compound & symmetry & system & theory & remark & result & observed \\
\hline
SrSi6N8 & Imm2 & under uniaxial strain of -1.5% in the [001] direction & PBEsol & doubtful & hole mass (harmonic mean over directions) 1.615 m_e & - \\
InGaSe2 & I222 & - & LDA & doubtful: it includes the strain energy of another functional's geometry & formation energy -0.38 eV/atom & - \\
AgCuO & Cmme & under uniaxial strain of +1% in the [001] direction & HSE06 & doubtful: the step to a band edge, which was taken from another method's bands, may not hold here & theoretical band gap 1.56 eV & - \\
W2C & Pbcn & +0.8% uniaxial strain along [001] & PBEsol & - & lattice constant a 4.692 Å; lattice constant b 6.041 Å; lattice constant c 5.224 Å; density 17.03 g/cm³; mean distance to the nearest neighbour 2.101 Å; shortest distance from C to its first shell of neighbours 2.101 Å & W2C (Pbcn): a = 4.719, b = 6.017, c = 5.181 Å (single crystal, single-crystal X-ray diffraction, on the paper's own axes); unstrained W2C (close-packed hexagonal, P63/mmc): density = 17.2 g/cm³ \\
2H delafossite CuInO2 & - & - & PW91 & - & volume 14.4 Å³/atom & CuInO2 (R-3m): volume = 13.60 Å³/atom (diffraction) \\
W2Co3Ag & R-3m & using the Ti2Co3Ag cell parameters & PBE & - & magnetic moment 0.90 μB/atom & - \\
NaBiTi2O6 & P4mm & - & GW (G₀W₀@PBE) & - & theoretical band gap 4.18 eV & Bi0.5Na0.5TiO3 (rhombohedral perovskite, R3c): band gap = 3.3 eV \\
Ga2PAs & P-4m2 & using the In2PAs cell parameters & PET-OMAD-S (machine-learned potential) & - & lowest optical phonon at the zone centre (negative if imaginary) 92.32 cm⁻¹ & - \\
InAlN2 & P3m1 & biaxially strained by -3% in the (0001) plane & PET-OMAD-S (machine-learned potential) & - & energy relative to the unstrained cell 22.99 meV/atom; mean in-plane stress, positive in tension -9.963 GPa & - \\
TiRuO3 & R3c & biaxially strained by -3% in the (0001) plane & MACE-MPA-0 (machine-learned potential) & - & energy relative to the unstrained cell 10.82 meV/atom; mean in-plane stress, positive in tension -5.869 GPa & - \\
MgAg6Cl8 & Fm-3m & biaxially strained by -0.8% in the (110) plane & GFN1-xTB (tight binding) & - & volume 22.1 Å³/atom & - \\
MoNb2CN2 & P3m1 & - & PET-OMAD-S (machine-learned potential) & - & lowest optical phonon at the zone centre (negative if imaginary) 84.36 cm⁻¹ & - \\
pyrite-type MgTe2 & - & biaxially strained by +3% in the (111) plane & PBEsol & doubtful & static dielectric constant 15.3 & - \\
Pd4GeHf & P-6m2 & - & SevenNet-l3i5 (machine-learned potential) & - & bulk modulus 147 GPa & - \\
CrTiNbN3 & P-3m1 & - & LAK & - & density of states within about 0.4 eV of the Fermi level 0.370 states/eV per atom; spin polarisation near the Fermi level -6.28 %; largest spin moment on one atom 2.569 μB & - \\
CoPbH3 & Cmcm & under an applied pressure of 1 GPa & rVV10 & - & density of states within about 0.2 eV of the Fermi level 0.447 states/eV per atom & - \\
Al2PSb & R3m & - & PBEsol & - & lattice constant a 4.105 Å; lattice constant c 20.24 Å; density 3.485 g/cm³; mean distance to the nearest neighbour 2.450 Å; shortest distance from Al to its first shell of neighbours 2.372 Å; longest distance from Al to its first shell of neighbours 2.657 Å & - \\
GaAlO3 & R32 & under an applied pressure of 7.5 GPa & GW (G₀W₀@PBE) & - & theoretical smallest direct gap 6.495 eV & GaAlO3 (alloy, R-3c): band gap = 6.45 eV (film, XPS energy-loss onset) \\
NbSbBr & P3m1 & -0.5% biaxial strain in the (0001) plane & PBE+D3(BJ) & - & volume 22.9 Å³/atom & - \\
Mn2CoNi & Pmmm & +1.2% biaxial strain in the (010) plane & PBE & - & longest distance from Co to its first shell of neighbours 2.545 Å; strain normal to the (010) plane -1.061 % & - \\
AuO2 & I41/amd & - & WC & doubtful: it includes the strain energy of another functional's geometry & formation energy 0.35 eV/atom & - \\
LaCrSeO6 & P-31c & - & PBE+U & - & lattice constant a 5.092 Å; lattice constant c 10.36 Å & - \\
TiAl & P-6m2 & -2% biaxial strain in the (0001) plane & PBEsol & - & lowest optical phonon at the zone centre (negative if imaginary) 180.0 cm⁻¹ & - \\
HfZrO4 & P-4m2 & biaxially strained by -0.5% in the (110) plane & GW (G₀W₀@PBE) & - & theoretical smallest direct gap 5.886 eV & - \\
TiCrCSi & R3m & under an applied pressure of 6 GPa & rev-vdW-DF2 & - & theoretical band gap 0.00 eV & - \\
CdZnSnO4 & Pmma & - & r2SCAN & - & bulk modulus 153 GPa & - \\
ZnIn2GeO6 & P-6m2 & - & LDA & - & formation energy -1.79 eV/atom & - \\
In3GaSe3S & P3m1 & +1.5% biaxial strain in the (0001) plane & PBE+D3(BJ) & - & volume 27.8 Å³/atom & - \\
BiAlO3 & R-3c & - & SevenNet-l3i5 (machine-learned potential) & - & formation energy -2.07 eV/atom & - \\
Au2Bi2SnSb & Pmm2 & - & PBEsol & - & density 10.91 g/cm³; mean distance to the nearest neighbour 2.939 Å; lattice constant a 4.823 Å; lattice constant b 4.826 Å; lattice constant c 13.77 Å; mean distance from the Bi site to its 4 nearest neighbours 3.008 Å & - \\
PX-phase PbTiO3 & - & biaxially strained by -0.75% in the (110) plane & PBE & - & hole mass (harmonic mean over directions) 1.237 m_e; energy relative to the unstrained cell 0.862 meV/atom; mean in-plane stress, positive in tension -1.208 GPa & - \\
HfAl & P4/mmm & - & rSCAN & - & density of states within about 0.2 eV of the Fermi level 0.674 states/eV per atom; mean Fermi velocity 5.409 10⁵ m/s & - \\